When goethite (HFeO2) (Pnma) (+1.5% uniaxial strain along [100]) is calculated with WC, the calculated smallest direct gap is 0.383 eV.
We ran DFT-PBEsol on cubic lanthanum aluminate (Pm-3m) (biaxially strained by +2.4% in the (001) plane, cell otherwise fixed) and found that its calculated smallest direct gap is 3.313 eV. As measured, unstrained LaAlO3 (perovskite, R-3c) has a band gap of 5.6 eV.
When lithium niobite (LiNbO₂) (ε_biax = -2% in the (11-20) plane) is calculated with DFT-PBEsol, the calculated smallest direct gap is 1.476 eV.
When ordered Ga₀.₇₅Al₀.₂₅As (P-4m2) (biaxially strained by +2% in the (001) plane, cell otherwise fixed) is calculated with DFT-PBE, the calculated smallest direct gap is 0.194 eV. As measured, Ga0.75Al0.25As (alloy, F-43m) has a band gap of 1.81 eV (film, 300 K, direct, reflectivity).
When Ge₃SSeTe (Cm) (applied [010]–[001] shear of +6.75%) is calculated with revPBE, the calculated smallest direct gap is 0.423 eV.
When ordered Sn₀.₂₅Ge₀.₇₅Te (C2/m) (-1.2% uniaxial deformation along [100]) is calculated with PBE0 (remark: doubtful: the k-points may have missed a band edge, or a crossing of bands), the calculated smallest direct gap is 0.509 eV.
When wurtzite AlN (P63mc) is calculated with HSEsol, the calculated smallest direct gap is 5.517 eV. Measurements on AlN (P63mc) find a band gap of 6.02 eV (wurtzite, 298 K).
We ran HSE06@PBE on SrBi₂O₆ (P-31m) and found that its calculated smallest direct gap is 2.889 eV.
We ran PBE0@PBE on Zn₃SSe₂ (I-4m2) and found that its calculated smallest direct gap is 3.385 eV.
We ran WC on ordered Mg₀.₅Zn₀.₅O (P3m1) (+1.6% axial strain along [0001] at fixed cross-section) and found that its calculated smallest direct gap is 1.567 eV. Experiment gives Mg0.5Zn0.5O (alloy, P63mc) a band gap of 4.5 eV (film).
When lithium niobate (R-3c) (P = 12 GPa) is calculated with DFT (r2SCAN), the calculated smallest direct gap is 3.066 eV. In experiments on LiNbO3 (R3c) at ambient pressure, the smallest direct gap is 4.3 eV (single crystal, 298 K, direct transition).
When ordered Zn₀.₅Hg₀.₅I₂ (P-4m2) (ε_biax = -2.4% in the (001) plane) is calculated with HSE06@PBE, the calculated smallest direct gap is 2.519 eV.